{"formula": "InAl3P3Sb", "sg": "Pmm2", "xc": "GW (G0W0@r2SCAN)", "calculated Eg (direct) [eV]": 1.762}
{"formula": "ordered Al1.5In0.5S3", "sg": "No. 146", "case": "in the unit cell of Sc3InS6", "xc": "HSE", "calculated Eg (direct) [eV]": 2.002}
{"formula": "ordered Cd0.25Zn0.75O", "sg": "No. 160", "case": "-2.4% biaxial (11-20) strain at constant perpendicular cell length", "xc": "HSE", "calculated Eg (direct) [eV]": 1.694, "avg. in-plane stress (+ = tension) [GPa]": -7.852, "expt.": "Cd0.25Zn0.75O (alloy, P63mc): band gap = 2.46 eV (film, near-band-edge luminescence)"}
{"formula": "chalcopyrite AgGaS2", "sg": "No. 122", "case": "+3% biaxial (110) strain at constant perpendicular cell length", "xc": "GGA-PBEsol", "calculated Eg (direct) [eV]": 0.753, "expt.": "unstrained AgGaS2 (I-42d): band gap = 2.73 eV"}